First-principles data

At the B3LYP level, sillenite-type Bi₁₂TiO₂₀ (geometry optimized with r2SCAN) shows a calculated band gap Eg of 3.97 eV. As measured, it has a band gap of 3.1 eV (optical absorption edge). At the HSEsol level, LiNb₃O₈ [P2₁/c, no. 14] shows a volume per atom of 11.1 A^3/atom. Experimentally, it has a volume of 11.40 Å³/atom (diffraction). At the rev-vdW-DF2 level, W₅B₂₁ [P6₃/m, no. 176] (remark: in the model cell's axes, which needn't be the real crystal's) shows an elastic stiffness coefficient c11 of 610 GPa, an elastic stiffness coefficient c12 of 112 GPa, an elastic stiffness coefficient c13 of 149 GPa, an elastic stiffness coefficient c33 of 530 GPa, an elastic stiffness coefficient c44 of 258 GPa and an elastic stiffness coefficient c66 of 249 GPa. At the r2SCAN+D4 level, Li(H₂SeO₃)(HSeO₃) [Pc, no. 7] shows an enthalpy of formation of -1.13 eV/atom. In the lab, it shows a formation enthalpy of -1371.7 kJ/mol (single crystal, 298.15 K, solution calorimetry). According to DFT-PBEsol, PtTe [R-3m, no. 166] has an enthalpy of formation of -0.34 eV/atom. According to r2SCAN+D3, with HSE06's ε∞, BaY₂CuO₅ [Pnma, no. 62] has a static dielectric constant κ of 17.0. In experiments on it, the static permittivity is 9.4 (ceramic, microwave frequency). At the B3LYP level, alamosite (PbSiO₃) shows a volume per atom of 15.9 A^3/atom. In the lab, PbSiO3 (P2/c) shows a volume of 14.93 Å³/atom (diffraction). According to OFR2, Th2S3 [Pnma] has a net spin moment of 0.00 Bohr magnetons per atom. According to PBE+D3, B2 CsI has a volume per atom of 47.5 A^3/atom. As measured, CsI (Pm-3m) has a volume of 47.62 Å³/atom (diffraction). According to DFT-HSE06, magnetite (Fe₃O₄) [Fd-3m, no. 227] has an enthalpy of formation of -1.73 eV/atom. In experiments on it, the formation enthalpy is -1118.4 kJ/mol, or -1.6559 eV/atom. At the r2SCAN+D4 level, HoAu2 [I4/mmm] shows an enthalpy of formation of -0.95 eV/atom. At the optB86b-vdW level, LiCrGe₂O₆ pyroxene shows a volume per atom of 10.9 A^3/atom. In experiments on LiCrGe2O6 (P21/c), the volume is 10.79 Å³/atom (295 K, diffraction). According to RPBE, Sr(OH)₂ [Pnma, no. 62] (remark: it relaxed far from the starting structure) has a unit-cell edge length a of 12.836 Å, a b-axis lattice constant of 3.946 Å and a lattice constant c of 5.935 Å. At the HSE06+D3 level, YbFe₂O₄ [R-3m, no. 166] (remark: D3 may have made this false) shows a volume per atom of 12.1 A^3/atom. Experimentally, it has a volume of 12.33 Å³/atom (diffraction). According to BEEF-vdW, spinel ZnCr₂Se₄ has an enthalpy of formation of -0.62 eV/atom. At the evGW0 level, orthorhombic LiInS₂ (geometry optimized with r2SCAN) shows a calculated band gap Eg of 4.10 eV. Experiment gives LiInS2 (Pna21) a band gap of 3.56 eV (295 K, optical transmittance). At the optB86b-vdW level, alpha-MnMoO₄ [C2/m, no. 12] shows a unit-cell edge length a of 10.444 Å, a b-axis lattice constant of 9.441 Å, a lattice constant c of 7.134 Å and an interaxial angle β of 107.10 degrees. Experimentally, MnMoO4 (C2/m) has a = 10.469, b = 9.516, c = 7.143 Å (single crystal, single-crystal X-ray diffraction, on the paper's own axes). According to DFT-r2SCAN, rock-salt AgF has a cohesive energy of 3.00 eV/atom. Experimentally, it has a cohesive energy of 571 kJ/mol (heats of formation). At the rVV10 level, rock-salt RbH [Fm-3m, no. 225] shows a calculated direct band gap of 2.71 eV. In experiments on RbH (Fm-3m), the optical gap is 4.91 eV (at an unstated temperature, by optical transmission). At the PBE+D3 level, BaV₆O₁₁ [P6₃/mmc, no. 194] shows a local spin moment on V of 1.16 μB. At the DFT-r2SCAN level, stannite Cu2ZnGeSe4 [I-42m] shows an enthalpy of formation of -0.43 eV/atom. At the DFT-r2SCAN level, Ni₂B [I4/mcm, no. 140] shows a volume per atom of 8.5 A^3/atom. Measurements on Ni2B (I4/mcm) find a volume of 8.82 Å³/atom (diffraction). At the r2SCANh level, double perovskite Ca₂AlNbO₆ shows an optical dielectric constant of 4.04. According to HSE06+D3, rutile IrO₂ has a volume per atom of 10.4 A^3/atom. Measurements on IrO2 (P42/mnm) find a volume of 10.68 Å³/atom (diffraction).